Calculated properties

Compound	Symmetry	Case	measured	Method	Remark	Result
Sr₄Ta₂O₉	P6₃/m	-	-	DFT (r2SCAN)	-	electron polaron effective mass 3.5 mₑ; αh 10.0
Y₂HfS₅	Pnma	-	-	DFT (r2SCAN)	-	effective mass of the hole polaron 0.79 mₑ
MgGeP₂(001) [I4̄2d] with an AcH₂(110) [Fm3̄m] overlayer	-	-	-	r2SCAN+rVV10	this method failed a lab check: work of separation	W_sep 2.15 J m⁻²
Sr5Co3F19	Cc	-	-	r2SCAN+U	-	magnetization M 0.00 μB per atom
CeMoF₆	P312	-	-	r2SCAN+U	-	electron occupation of the 2p subshell per fluorine atom 5.5; occupied F 2p band center relative to the valence band maximum -5.57 eV
Sc₄Ir₂CuZn	R3̄m	193Ir Mössbauer parameters	-	DFT (r2SCAN)	-	Mössbauer quadrupole splitting of iridium 0.01 mm/s; Vzz at the Ir nucleus 0.077 ×10²¹ V/m²; EFG asymmetry parameter η at the Ir site 0.00
BaZrGe2O7	C2	-	-	DFT (r2SCAN)	-	rms vibrational amplitude of barium along a single axis at T = 298 K 0.090 angstrom; rms vibrational amplitude of zirconium along a single axis at T = 298 K 0.066 angstrom; rms vibrational amplitude of germanium along a single axis at T = 298 K 0.067 angstrom; rms vibrational amplitude of oxygen along a single axis at T = 298 K 0.095 angstrom
InCrSe₃	P2₁/m	-	-	r2SCAN + SOC	-	orbital contribution to the Cr magnetic moment with spins oriented along [0.82 0 1] -0.005 μB; orbital moment μL of Cr for b-axis magnetisation -0.006 μB
ScRhSi₂	Pnma	conduction electrons	-	r2SCAN + SOC	The undoped crystal's own electrons and holes change the coefficient by 10 μV/K or more up to 10²¹ per cm³ at 300 K, up to 10²¹ at 600 K and up to 10²¹ at 900 K, and the second set's often at heavier doping and lower temperature too. Those values, of which some even have their sign reversed, hang on the overlap, and on giving electrons and holes the same relaxation time. HSE06 gives these bands no gap	Seebeck coefficient at 600 K and a carrier concentration of 1e+19 cm⁻³ 7 μV K⁻¹
Cl as an interstitial at the interface of WSi2(110) on Si(111)	-	1.95×10¹⁴ per cm²	-	DFT (r2SCAN)	another sort of site lies lower; the contact is strongly strained; a lone dopant may differ; an idealized interface; this method failed its lab check	dopant segregation energy (interface minus Si bulk) -2.08 eV; segregation energy E_seg from the WSi₂ interior -9.38 eV
Y₂PdPtIn₄	Amm2	-	-	DFT (r2SCAN)	-	Vzz at the Pt nucleus 11.3 ×10²¹ V/m²; EFG asymmetry parameter η at the Pt site 0.15
Cu₂GaAlTe₄	I4̄2m	-	Cu2GaAlTe4 (alloy, I-42d): band gap 1.42 eV (nanostructure)	GW (G0W0 from r2SCAN)	-	calculated bandgap energy 1.23 eV
C₄H₂KN₃O	P2₁/c	conduction electrons	-	HSE06 + SOC	The electrons are so heavy that they may hop rather than move in bands, which the calculation assumes	Seebeck coefficient at 300 K and a carrier concentration of 1e+18 cm⁻³ -725 μV K⁻¹; Seebeck coefficient at 300 K and a carrier concentration of 1e+19 cm⁻³ -526 μV K⁻¹; Seebeck coefficient at 300 K and a carrier concentration of 1e+20 cm⁻³ -329 μV K⁻¹; Seebeck coefficient at 300 K and a carrier concentration of 1e+21 cm⁻³ -138 μV K⁻¹
Ba₂YGaTe₅	Cmc2₁	-	-	r2SCAN+rVV10	-	root-mean-square displacement of barium atoms along a at 298 K 0.100 angstrom; Ba rms displacement from equilibrium along b, ⟨u_b²⟩^(1/2), at 298 K 0.134 angstrom; root mean square atomic displacement (Ba, ∥ c, 298 K) 0.124 angstrom; root-mean-square displacement of yttrium atoms along a at 298 K 0.098 angstrom; Y rms displacement from equilibrium along b, ⟨u_b²⟩^(1/2), at 298 K 0.119 angstrom; root mean square atomic displacement (Y, ∥ c, 298 K) 0.111 angstrom
inverse spinel magnesium orthostannate	Imma	free holes	-	HSE06 + SOC	-	Seebeck coefficient at 900 K and a carrier concentration of 1e+18 cm⁻³ 884 μV K⁻¹; Seebeck coefficient at 900 K and a carrier concentration of 1e+19 cm⁻³ 686 μV K⁻¹; Seebeck coefficient at 900 K and a carrier concentration of 1e+20 cm⁻³ 488 μV K⁻¹; Seebeck coefficient at 900 K and a carrier concentration of 1e+21 cm⁻³ 289 μV K⁻¹
Ni2RuCu	P4/mmm	-	-	DFT (r2SCAN)	-	Curie point temperature 100 K; θCW 125 K